DFT results

RbAuCl4 in C2/c by BEEF-vdW -> V/N 33 A^3/atom [expt.: volume 29.33 Å³/atom (diffraction)]
cubic Laves phase HoPt₂ by AM05 -> E_f -1.1 eV atom⁻¹
Li₂PbGeS₄ in I4̄2m by r²SCAN -> V/N 21 A^3/atom
spinel HgCr₂S₄ by GGA-PBEsol -> net magnetization 0.9 Bohr magnetons per atom [expt.: saturation moment per atom 0.78 μB (spinel, in a saturating field, metamagnetic, spiral order in zero field)]
NH₆AsO₄ in I4̄2d by PBE0 -> V/N 10 A^3/atom [expt.: volume 9.53 Å³/atom (diffraction)]
CaAl4O7 in C2/c by HSE06+D3 -> V/N 12 A^3/atom [expt.: volume 12.40 Å³/atom (diffraction)]
Pb7Bi4Se13 in C2/m, on the r2SCAN+rVV10 structure by evGW0 -> computed direct gap Eg^dir 1.02 eV [expt.: band gap 0.29 eV (monoclinic)]
NaGe₃P₃ in Pmc2₁ by optB86b-vdW -> length of lattice vector a 3.640 Å, b 8.341 Å, unit cell dimension c 10.374 Å [expt.: a = 3.628, b = 8.407, c = 10.332 Å (93 K, diffraction, on the paper's own axes)]
rock-salt SrSe in Fm3̄m by BLYP -> elastic constant C33 81.9 GPa, elastic constant C44 21.9 GPa, elastic constant C66 21.9 GPa
elpasolite Cs₂AgBiBr₆ by PBE+D3 -> compression modulus 24 GPa [expt.: bulk modulus 27.3 GPa]
β-UO₃ by revPBE+D3 -> V/N 16 A^3/atom [expt.: UO3 (Pm-3m): volume 18.06 Å³/atom (diffraction)]
ε-Cu₃Sn in Cmcm by GGA-PBEsol -> length of lattice vector a 5.447 Å, b 47.765 Å, unit cell dimension c 4.250 Å [expt.: a = 5.519, b = 47.768, c = 4.332 Å (293 K, diffraction, on the paper's own axes)]
Rb2CuVS4 in Fddd by r²SCAN -> length of lattice vector a 5.430 Å, b 13.482 Å, unit cell dimension c 23.680 Å [expt.: a = 5.448, b = 13.31, c = 23.431 Å (X-ray diffraction, on the paper's own axes)]
NiO in Fm-3m by r2SCAN0 -> Debye temperature θD 664 K [expt.: Debye temperature 595 K (NaCl structure, calorimetric)]
cubic Laves phase ScAl₂ by GGA-PBEsol -> E_f -0.5 eV atom⁻¹ [expt.: formation enthalpy -141.6 kJ/mol, or -0.4892 eV/atom (reaction calorimetry)]
tetragonal FeTe in P4/nmm by optB86b-vdW -> site-resolved spin magnetic moment of Fe 2.24 μ_B [expt.: ordered moment 2 μB (for Fe, approximate value, slight excess Fe, neutron diffraction)]